Calculated properties

FeOCl (space group Pmmn, #59) was studied in r2SCAN+D3 (remark: in its own antiferromagnetic order), where its magnetic moment equals 0.0 μB per atom.
Within PBE+D3, A15 GaCr3 is found to have a magnetic moment of 0.0 μB per atom.
Within DFT (PBE), Mn3Sm2Sb4S12 (space group C2/m, #12) (remark: in its own antiferromagnetic order; 4f moments left out) is found to have a magnetic moment of 0.0 μB per atom.
C15 HfCo2 (space group Fd-3m) was studied in HSE06+D3, where its magnetic moment equals 0.7 μB per atom.
Within optB86b-vdW, Magnéli phase V5O9 (space group P-1) is found to have a magnetic moment of 0.5 μB per atom.
Within RPBE, CsCeCdSe3 (space group Cmcm) (remark: in its own antiferromagnetic order) is found to have a magnetic moment of 0.0 μB per atom.
CoPS3 (space group C2/m, #12) was studied in PBE+U (remark: in its own antiferromagnetic order), where its magnetic moment equals 0.0 μB per atom.
spinel Cr2HgS4 was studied in DFT (r2SCAN), where its magnetic moment equals 0.9 μB per atom. In the lab, it shows a saturation moment per atom of 0.764 μB (spinel).
Al2Co3Si3O12 (space group Ia-3d, #230) was studied in MS2 (remark: in its own antiferromagnetic order), where its magnetic moment equals 0.0 μB per atom.
brownmillerite-type Fe2Ca2O5 was studied in r2SCANh (remark: in its own antiferromagnetic order), where its magnetic moment equals 0.0 μB per atom.
gamma′-AlNi3 (space group Pm-3m, #221) was studied in RPBE, where its magnetic moment equals 0.2 μB per atom. In experiments on AlNi3 (Pm-3m), the saturation moment per atom is 0.0575 μB (L12).
MnP-type IrSi (space group Pnma) was studied in BLYP, where its magnetic moment equals 0.0 μB per atom.
Within DFT (PBE), K3Mo10O30 (space group C2/m) is found to have a magnetic moment of 0.0 μB per atom.
Within LAK, A15 AuNb3 is found to have a magnetic moment of 0.3 μB per atom.
Ru4EuSb12 (space group Im-3, #204) was studied in revPBE, where its magnetic moment equals 0.4 μB per atom. In the lab, Ru4EuSb12 (Im-3) shows a saturation moment per atom of 0.3647 μB (polycrystal, 2.1 K, magnetisation).
Within revPBE, MoCeO4Cl (space group Pc, #7) is found to have a magnetic moment of 0.1 μB per atom.
Within LAK, NaCl-type UN (remark: in its own antiferromagnetic order) is found to have a magnetic moment of 0.0 μB per atom.
Within vdW-DF-cx, rock-salt CeS is found to have a magnetic moment of 0.0 μB per atom.
Na2MnGe2Se6 (space group I4/mcm) was studied in r2SCAN+D4 (remark: in its own antiferromagnetic order), where its magnetic moment equals 0.0 μB per atom.
half-Heusler BiPdGd was studied in vdW-DF-cx (remark: in its own antiferromagnetic order), where its magnetic moment equals 0.0 μB per atom.
D022 VPt3 (space group I4/mmm) was studied in r2SCAN+rVV10 (remark: in its own antiferromagnetic order), where its magnetic moment equals 0.0 μB per atom. Experimentally, it has a saturation moment per atom of 0.025 μB (4.2 K, high-field magnetization to 150 kOe).
Within r2SCAN+D4, pyrite-type NiS2 (remark: in its own antiferromagnetic order) is found to have a magnetic moment of 0.0 μB per atom.
Fe4CaSb12 (space group Im-3, #204) was studied in HSE06+D3 (remark: in its own antiferromagnetic order), where its magnetic moment equals 0.0 μB per atom.
Within DFT (PBEsol), Al3Ni2Ce (space group P6/mmm, #191) is found to have a magnetic moment of 0.0 μB per atom.
Within revPBE, Gd5Si3 (space group P63/mcm) is found to have a magnetic moment of 4.7 μB per atom.
Within HSE06+D3, hcp Ho (space group P63/mmc, #194) (remark: 4f moments left out) is found to have a magnetic moment of 0.7 μB per atom. In the lab, it shows a saturation moment per atom of 10.34 μB (extrapolated to 0 K).
Within BEEF-vdW, cubic NbC is found to have a magnetic moment of 0.0 μB per atom.
hexagonal MnPtGa (space group P63/mmc) was studied in r2SCAN0, where its magnetic moment equals 1.5 μB per atom. In experiments on MnPtGa (P63/mmc), the net moment is 1.1 μB/atom (saturated by a field of about 0.5 T along c, from 2 to 50 K, by magnetometry, on a single crystal).
Within vdW-DF3-opt2, 1T-VSe2 is found to have a magnetic moment of 0.2 μB per atom.
Within B3LYP, ilmenite-type TiNiO3 (remark: in its own antiferromagnetic order) is found to have a magnetic moment of 0.0 μB per atom. Experimentally, it has a saturation moment per atom of 0.446 μB (in a saturating field, 1.5 K, pulsed-field magnetisation).
Within r2SCANh, Ni31Si12 (space group P321) is found to have a magnetic moment of 0.0 μB per atom.
Within DFT (LDA), Fe2BaSe3 (space group Pnma, #62) (remark: in its own antiferromagnetic order) is found to have a magnetic moment of 0.0 μB per atom.